First-principles data

## 2H-GaP
DFT-PBEsol results
computed E_g: 1.29 eV
measured: GaP (P63mc): band gap 2.19 eV (nanostructure, film, 10 K, photoluminescence excitation)

## Ba3La3AlGa2Si3 (C2)
r2SCAN+SOC results
V/N: 30.5 Å³ per atom

## As2Se3 (P-3m1)
LDA+SOC results
computed direct band gap: 0.526 eV
measured: As2Se3 (phase not stated): smallest direct gap 2.2 eV (single crystal, optical absorption and photoconduction)

## rhombohedral Ba2SrIn4O9 (R32, #155)
PBEsol+D3 results
ΔH_f: -2.19 eV per atom

## rhombohedral In3GaS3Se3 (R3, #146), -1% biaxial strain in the (0001) plane
DFT-PBEsol results
lowest optical phonon frequency at Γ (imaginary shown as negative): 47.98 cm^-1

## trigonal Ta2Mo2CN (P-3m1, #164)
hybrid DFT (HSE06) results
computed E_g: 0.00 eV

## orthorhombic CsNa2SbSe2S2 (Fmm2, #42)
SOGGA11 results
remark: doubtful: it includes the strain energy of another functional's geometry
E_mix (ref. CsNa2SbSe4 and CsNa2SbS4, both I-42m): 13.97 meV atom⁻¹

## cubic Ba2AlTaO6 (Fm-3m, #225)
DFT-PBEsol results
double refraction (n_e − n_o): 0.000

## tetragonal CaMgIn (P4/nmm, #129), at 2 GPa
DFT (r2SCAN) results
ΔV/V: -4.708 %

## cubic HgRhNiIn (F-43m, #216)
WC results
remark: without LO-TO splitting
highest phonon wavenumber at q = 0 (without LO–TO splitting): 187 cm^-1

## tetragonal LaRhAu2 (I4/mmm, #139)
r2SCAN+SOC results
ΔH_f: -0.63 eV per atom

## trigonal Sb3AlAs4 (P3m1, #156), on the lattice of In3AlAs4
DFT-PBEsol results
remark: without LO-TO splitting
highest phonon wavenumber at q = 0 (without LO–TO splitting): 336 cm^-1

## trigonal SnGe5 (P3m1, #156)
MS-B86bl results
density of states within about 0.2 eV of the Fermi energy: 0.044 states/eV per atom

## triclinic Mg2SnPbPAs3 (P1, #1)
DFT-PBEsol results
remark: doubtful: the gap is so narrow that the bands may be inverted
electron effective mass m*: 0.04 m_0

## tetragonal Pb4ZnS3Se2 (I4mm, #107)
MACE-MPA-0 (machine-learned potential) results
remark: without LO-TO splitting
highest phonon wavenumber at q = 0 (without LO–TO splitting): 248 cm^-1

## Mg3Cd3Se5Te (P3m1), -0.8% uniaxial strain along [0001]
hybrid DFT (HSE06) results
lowest optical phonon frequency at Γ (imaginary shown as negative): 23.50 cm^-1